Formula; Symmetry; System; Theory; Remark; Result; experiment
Al2 Co3 Cu3; #166; -; PBE; -; volume 11.9 Å³ per atom; -
Ca4 O5 Zn1; #139; uniaxially strained by -3% along [001]; PBE; -; volume 13.3 Å³ per atom; -
Ge1 O6 Si2; #21; -; PBEsol; -; volume 14.6 Å³ per atom; -
ordered In₀.₅Al₀.₅Sb₀.₅As₀.₅; #25; -; r2SCAN; -; volume 28.7 Å³ per atom; -
lead(II) zirconate (PbZrO₃); #38; -; PBEsol; -; volume 14.5 Å³ per atom; volume 14.36 Å³/atom (diffraction)
Al1 Ga1 In1 O6 Sc1; #146; uniaxially strained by -1% along [0001]; PBEsol; -; mean transverse strain 0.246 %; -
ordered WS₁.₇₅Se₀.₂₅; #156; (0001) in-plane biaxial strain of -1%; PBE+D3(BJ); -; strain normal to the (0001) plane 0.340 %; -
CsScHf2O6; Amm2; -; MACE-MPA-0+D3(BJ) (machine-learned potential); -; volume 14.3 Å³ per atom; -
ordered Hf₀.₂Zr₀.₄Ti₀.₄N; #160; (0001) in-plane biaxial strain of +2.4%; PBEsol; -; calculated band gap 0.00 eV; -
Ge1 S1 Se1; #156; uniaxially strained by +0.5% along [1-100]; PBE+D3; without LO-TO splitting; top optical phonon 347 cm⁻¹; -
monoclinic lanthanum orthotantalate; -; +1% [010] uniaxial strain, lateral dimensions fixed; PET-OMAD-S (machine-learned potential); doubtful: it relaxed to a cell whose proportions differ from the given one's by over 8%; "energy relative to the unstrained cell 0.956 meV/atom; uniaxial stress, positive in tension 1.972 GPa"; -
ordered Ge₁.₅Si₁.₅N₄; #6; (010) in-plane biaxial strain of +2%; r2SCAN; -; calculated band gap 3.45 eV; -
In2GaAlP2As2; P1; -; PET-OMat-S (machine-learned potential); -; energy of formation -0.33 eV per atom; -
ordered Zr₀.₅Ti₀.₅V₂Si₆; #3; +1.5% [100]/[010] shear strain; PBE; -; density of states within about 0.4 eV of the Fermi level 0.367 states/eV per atom; -
ordered Hf₀.₅Ti₀.₅GeO₄; #12; (010)-plane biaxial strain: +2%, cell clamped out of plane; r2SCAN; -; calculated smallest direct gap 1.895 eV; -
ordered Hf₀.₅Ti₀.₅N; #187; -; r2SCAN; -; "density 9.993 g/cm³; mean distance to the nearest neighbour 2.184 Å; lattice constant a 3.046 Å; lattice constant c 5.262 Å; mean distance from the Ti site to its 6 nearest neighbours 2.172 Å"; -
O4 Ta1 Ti1; #65; -3% [010] uniaxial strain, lateral dimensions fixed; PBE; -; "density of states within about 0.2 eV of the Fermi level 0.520 states/eV per atom; spin polarisation near the Fermi level 54.96 %; largest spin moment on one atom 0.491 μB; energy relative to the unstrained cell 14.07 meV/atom; uniaxial stress, positive in tension -13.27 GPa"; -
CdZnSeTe; R3m; -; LDA; without LO-TO splitting; top optical phonon 218 cm⁻¹; -
ordered In₀.₅Al₀.₅As₀.₈₇₅Sb₀.₁₂₅; #6; (001)-plane biaxial strain: +1%, cell clamped out of plane; PBE; -; calculated smallest direct gap 0.190 eV; -
L12 Ag₃In; -; -; PBE; -; "lattice constant a 4.236 Å; density 9.576 g/cm³; mean distance to the nearest neighbour 2.995 Å; shortest distance from In to its first shell of neighbours 2.995 Å; longest distance from In to its first shell of neighbours 2.995 Å"; a = 4.144 Å (diffraction)
Mg2 Sc1 Ta1; #25; (001) in-plane biaxial strain of +2.4%; PET-OMat-S (machine-learned potential); -; volume 21.5 Å³ per atom; -
Be3 Hg1 S3 Se1; #156; -; PBE; -; lowest optical phonon at the zone centre (negative if imaginary) 39.20 cm⁻¹; -
nickelous chloride (NiCl₂); -; free-standing 2D crystal, -1.2% in-plane biaxial strain; HSE06; -; largest spin moment on one atom 1.581 μB; -
PdPt2; P-3m1; -; SevenNet-l3i5 (machine-learned potential); -; energy of formation -0.02 eV per atom; -